At the DFT (PBEsol) level, In2GaBSb2P2 (space group Pmm2) shows a density of states within about 0.2 eV of the Fermi level of 0.151 states/eV per atom.
According to DFT (r2SCAN), RbK₂NaBr₄ (space group #10) (-1.5% isotropic strain within the (001) plane) has a longest distance from Br to its first shell of neighbours of 3.394 Å and a strain normal to the (001) plane of 1.533 %.
According to DFT (PBEsol), ordered W₀.₅Mo₀.₅Al (space group #47) has a density of states within about 0.2 eV of the Fermi level of 0.628 states/eV per atom.
According to PET-OMAD-S (machine-learned potential), In₂BiSbSe₄ (space group #10) (-1.6% isotropic strain within the (001) plane) has a lowest optical phonon at the zone centre (negative if imaginary) of 42.37 cm⁻¹.
According to DFT (r2SCAN), Ti2NP (space group R3m) (remark: doubtful) has a resistivity from phonons at 300 K (in the basal plane) of 21.55 μΩ cm, a resistivity from phonons at 300 K (along c) of 27.54 μΩ cm, an electron-phonon coupling constant λ of 0.089 and an electrons' mean free path at 300 K of 28.32 nm.
At the hybrid DFT (HSE06) level, LuTi2Al4 (space group I4/mmm) shows a density of states within about 0.4 eV of the Fermi level of 0.636 states/eV per atom and a highest zone-centre vibration of the computed cell of 377.8 cm⁻¹.
At the HSE06+BSE level, InCl₃ (space group #12) shows a binding energy of the lowest direct exciton of 1.312 eV, an energy of the lowest bright exciton of 3.907 eV and a refractive index at 589 nm with excitons of 1.921.
At the HSE06+D3(BJ) level, As₄Se₃ (space group #62) shows a volume of 25.7 Å³/atom.
At the hybrid DFT (HSE06) level, NbWRuCu (space group #25) shows a calculated band gap of 0.00 eV.
At the rev-vdW-DF2 level, antifluorite Li₂Te (biaxially strained by -1.5% in the (001) plane, cell otherwise fixed) shows a lowest optical phonon at the zone centre (negative if imaginary) of 261.3 cm⁻¹.
At the DFT (PBEsol) level, CuHg2AlS4 (space group I-4) shows a volume of 21.3 Å³/atom.
At the DFT (PBEsol) level, Ni3Sn (space group I4/mmm) (remark: without LO-TO splitting) shows a top optical phonon of 262 cm-1.
At the SevenNet-l3i5 (machine-learned potential) level, ordered Zn₀.₄Hg₀.₆Te (space group #119) shows a bulk modulus of 37 GPa.
At the DFT (r2SCAN) level, Cu₆InSn (space group #187) (at the lattice parameters of Ni₆InSn) shows a resistivity from phonons at 300 K (in the basal plane) of 5.077 μΩ cm, a resistivity from phonons at 300 K (along c) of 3.761 μΩ cm, an electron-phonon coupling constant λ of 0.237 and an electrons' mean free path at 300 K of 19.58 nm.
According to DFT (r2SCAN), Hf₄PdAl (space group #97) has a lowest optical phonon at the zone centre (negative if imaginary) of 65.23 cm⁻¹.
According to DFT (PBEsol), BaSr₃Sn₄O₁₂ (space group #123) has a volume of 13.5 Å³/atom.
At the DFT (PBEsol) level, La₆Te₄SO (space group #12) shows a density of states within about 0.4 eV of the Fermi level of 0.592 states/eV per atom, a shear modulus (Hill average) of 32.62 GPa, a Young's modulus (Hill average) of 84.83 GPa, a highest zone-centre vibration of the computed cell of 274.0 cm⁻¹, an energy of mixing from La3Te2S and La3Te2O in the P-3m1 structure of 15.29 meV/atom and a Poisson's ratio (Hill average) of 0.300.
According to SevenNet-0 (machine-learned potential), LaCuP (space group P63/mmc) (remark: without LO-TO splitting) has a top optical phonon of 217 cm-1.
At the rev-vdW-DF2 level, hexagonal antiperovskite Ba₃NBi shows an energy of formation of -0.93 eV/atom.
According to hybrid DFT (HSE06), MgGa₂GeN₄ (space group #121) (-1% [001] uniaxial strain) has a calculated smallest direct gap of 3.430 eV, an energy relative to the unstrained cell of 0.476 meV/atom and a uniaxial stress, positive in tension of -1.302 GPa.
In experiments on unstrained VPt3 (Pm-3m), the saturation moment per atom is 0.025 μB (4.2 K, high-field magnetization to 150 kOe). At the WC level, VPt₃ (space group #221) (-3% [001] uniaxial strain) shows a net moment of 0.32 μB/atom.
According to PET-OMat-S (machine-learned potential), MgZn₄S₄Se (space group #44) has a volume of 21.4 Å³/atom.
According to DFT (r2SCAN), AgScSe₂ (space group #122) (at the lattice parameters of AgInSe₂) has a mean distance to the nearest neighbour of 2.606 Å and a mean distance from the Sc site to its 4 nearest neighbours of 2.578 Å.
According to BLYP, BeZnCdTe₃ (space group #9) has a calculated band gap of 1.59 eV.